With HSE06, we obtain for BaSe (space group Immm, orthorhombic) a calculated direct gap Eg^dir of 2.45 eV. When BaSe (phase not stated) is measured, the smallest direct gap is 3.66 eV (2 K, at X).
With PBEsol, we obtain for Cr3Al3C (space group Fd-3m, cubic) a V/N of 11 Å³/atom.
With r2SCAN, we obtain for Ba2ZrO4 (space group P21/c) a crystallographic density Dx of 6.02 g/cc and a cohesive energy of the solid of 6.35 eV per atom.
With r²SCAN+U, we obtain for bixbyite-type Cr2O3 a V/N of 10 Å³/atom. Experimentally, Cr2O3 (R-3c) has a volume of 9.64 Å³/atom (diffraction).
With r2SCAN, we obtain for Cr2Si (space group I4/mmm, tetragonal) a V/N of 12 Å³/atom.
With r²SCAN+U, we obtain for ZnCo3O4 (space group I-42m, tetragonal) a bulk modulus K of 146 GPa.
With r2SCAN, we obtain for ScHf2N (space group Immm, orthorhombic) a magnetization M of 0.0 Bohr magnetons per atom.
Calculations on Heusler ScCo2Sn (double counting: fixed, bands: pbesol, kelvin: 600) with PBEsol+DMFT at 600 K with a fixed double counting, paramagnetic yield a DMFT spectral gap in the paramagnetic state of 0.0 eV, a correlation-induced mass enhancement calculated with DMFT of 2.12, a Sommerfeld parameter γ per f.u. in dynamical mean-field theory (DMFT) of 39.4 mJ/(mol K²), a largest screened local moment along one axis from paramagnetic DMFT of 0.51 μ_B and a largest single-axis instantaneous local moment from dynamical mean-field theory of 1.44 μ_B.
With r2SCAN, we obtain for CoNi6Ga (space group R-3m, rhombohedral) a bulk modulus K of 211 GPa.
Calculations on Sr4Y4(P2Se6)Se8 (space group P-1, triclinic) with r2SCAN yield a V/N of 32 Å³/atom.
With HSE06, we obtain for keutschite (AgCu2AsS4) a calculated direct gap Eg^dir of 1.23 eV.
Calculations on MnO2 (space group P-31m, trigonal) with HSE06 yield a calculated direct gap Eg^dir of 2.20 eV. When MnO2 (P42/mnm) is measured, the band gap is 0.26 eV (powder).